trigonal Au₂SnBi (P3m1); GGA-PBEsol; volume per atom 23.9 Å3/atom
B2 HfRu; r²SCAN (remark: doubtful); volume per atom 16.8 Å3/atom; vs experiment: volume 16.90 Å³/atom (diffraction)
orthorhombic GaAl₃P₄ (Pmm2), -0.75% equibiaxial strain in (100); GAM; volume per atom 20.3 Å3/atom
tetragonal Ti₅WMn₄ (P4/mmm), under an applied pressure of 16 GPa; r²SCAN; volume per atom 12.6 Å3/atom